Calculated properties

Formula, Symmetry, Case, Method, Remark, Result, observed
MoN2F4, P-1, uniaxial strain ε = -1.6% along [100], r2SCAN+rVV10, without LO-TO splitting, top zone-centre optical mode 2417 cm^-1, -
Sr3CaRu4P4, I4mm, -, r2SCAN, -, mean atomic volume 24 Å³ per atom, -
BeZnGe2As4, I-4, -, r2SCAN+D3(BJ), -, directionally averaged hole effective mass (harmonic mean) 0.161 mₑ, -
Ba4SiP, P4/mmm, -, r2SCAN+SOC, -, formation energy from the elements -0.7 eV atom⁻¹, -
SrCaMg4In2Sn2, Amm2, -, r2SCAN, -, frequency of the lowest Γ-point optical mode (negative values denote imaginary frequencies) 59.09 cm^-1, -
NaRa2O6Br, Fm-3m, (001) plane strained biaxially by -1.5%, PBEsol, -, calculated direct band gap 0.763 eV, -
LaY3, P-6m2, -, PBEsol, -, "elastic constant C13 23.81 GPa; elastic constant C33 72.44 GPa; elastic constant C44 17.94 GPa; Drude ħω_p (rms average over x, y and z) 3.089 eV; ħω_p,ab 2.961 eV; ħω_p,c 3.332 eV", -
KNa4CuO2Se, P4/mmm, -, N12, -, directionally averaged hole effective mass (harmonic mean) 1.268 mₑ; VRH shear modulus G 17.91 GPa; modulus of elasticity (Hill average) 46.15 GPa; elastic constant C11 61.30 GPa; elastic constant C12 17.83 GPa, -
HfZrSnC, P-6m2, -, BEEF-vdW, -, N(E) within ~0.2 eV of EF 0.402 states/eV per atom, -
PdPt2Pb2, R-3m, -, r2SCAN, -, frequency of the lowest Γ-point optical mode (negative values denote imaginary frequencies) 70.04 cm^-1, -
HfAg2, P6/mmm, -, HSE06, -, Debye temperature ΘD from the average sound velocity 241.8 K, -
FeGaSi, F-43m, -, PBEsol, -, elastic constant C44 46.12 GPa; polycrystalline Poisson's ratio ν (Hill average) 0.375; longitudinal sound speed in the polycrystalline material 5.865 km/s; transverse wave speed cT in a polycrystalline solid 2.624 km/s; Debye temperature ΘD from the average sound velocity 368.2 K, -
K2AgSbO4, I-4, -1% biaxial strain in the (001) plane, DD-r2SCANH, -, calculated band gap Eg 3.8 eV, -
Na2LaScSeS3, Pm, (010) plane strained biaxially by +2%, WC, -, total energy per atom referenced to zero strain 5.188 meV/atom; average of the two in-plane principal stresses (tension taken as positive) 1.723 GPa, -
dicopper tin trisulfide, Imm2, (001) plane strained biaxially by +1%, HISS, -, mean atomic volume 20 Å³ per atom, unstrained Cu2SnS3 (Cc): volume 20.11 Å³/atom (diffraction)
W2Al, I4/mcm, -, optB88-vdW, -, mean atomic volume 15 Å³ per atom, -